Computed values

Crystal, Space group, Case, observed, Method, Remark, Result
Y4PtAl3, Pmm2, -, -, DFT (r2SCAN), -, a-axis length 3.889 Å; length of lattice vector b 4.399 Å; cell length c 11.29 Å; D_calc 5.428 g/cm3; mean NN distance 2.871 Å
Cu3In2Sn, #38, -, -, DFT (r2SCAN), -, a-axis length 4.210 Å; length of lattice vector b 4.224 Å; cell length c 12.35 Å; D_calc 8.153 g/cm3; mean NN distance 2.644 Å
ZrW2TaC4, #12, -, -, DFT (r2SCAN), doubtful: the cell's symmetry or starting geometry may have kept it from a lower structure, a-axis length 10.45 Å; length of lattice vector b 3.155 Å; cell length c 5.492 Å; mean NN distance 2.202 Å; β (conventional cell) 100.1 degrees
NaNCO, #160, -, "a = 3.576, c = 15.1 Å, density = 1.937 g/cm³ (F5_1 type)", DFT (PBEsol), -, a-axis length 3.608 Å; cell length c 15.10 Å; D_calc 1.902 g/cm3; mean NN distance 1.511 Å; minimum first-shell distance around C 1.193 Å; largest C–ligand distance in the first coordination shell 1.228 Å
PuGa2, P6/mmm, -, "a = 4.248, c = 4.12 Å, density = 9.77 g/cm³ (AlB2 type, X-ray)", DFT (PBEsol), -, a-axis length 4.518 Å; cell length c 3.280 Å; D_calc 10.98 g/cm3; mean NN distance 2.766 Å
SbAs3Te6, P21/m, -, -, DFT (r2SCAN), -, a-axis length 12.14 Å; length of lattice vector b 4.104 Å; cell length c 13.65 Å; D_calc 5.646 g/cm3; mean NN distance 2.735 Å; β (conventional cell) 105.9 degrees
Hf2TiVO8, Pmm2, -, -, DFT (r2SCAN), -, a-axis length 3.832 Å; length of lattice vector b 3.904 Å; cell length c 10.02 Å; D_calc 6.466 g/cm3; mean NN distance 1.963 Å; minimum first-shell distance around Hf 1.995 Å
Ga3AlN3Sb, #6, -, -, DFT (r2SCAN), -, a-axis length 5.190 Å; length of lattice vector b 3.256 Å; cell length c 7.457 Å; D_calc 5.271 g/cm3; mean NN distance 1.999 Å; β (conventional cell) 91.13 degrees
MoSe2, #187, pressure: 4 GPa, "MoSe2 (hexagonal, P63/mmc) at ambient pressure: density = 6.9 g/cm³ (298 K)", HSE06+D3, -, a-axis length 3.222 Å; cell length c 19.18 Å; D_calc 7.335 g/cm3; mean NN distance 2.491 Å; minimum first-shell distance around Mo 2.491 Å; largest Mo–ligand distance in the first coordination shell 2.492 Å
CaZnCdTeO6, #146, -, -, hybrid DFT (HSE06), -, a-axis length 5.524 Å; cell length c 14.19 Å; D_calc 5.864 g/cm3; mean NN distance 1.998 Å
TaNb2Mo2W6, #8, "biaxial ε_∥ = -2%, (100) plane", -, DFT (r2SCAN), -, a-axis length 16.54 Å; length of lattice vector b 3.124 Å; cell length c 7.020 Å; D_calc 15.72 g/cm3; mean NN distance 2.705 Å; minimum first-shell distance around Mo 2.692 Å
TaSn2S2Se4, Cm, -, -, r2SCAN+D3(BJ), -, a-axis length 6.564 Å; length of lattice vector b 11.29 Å; cell length c 6.096 Å; D_calc 5.872 g/cm3; mean NN distance 2.546 Å; β (conventional cell) 90.15 degrees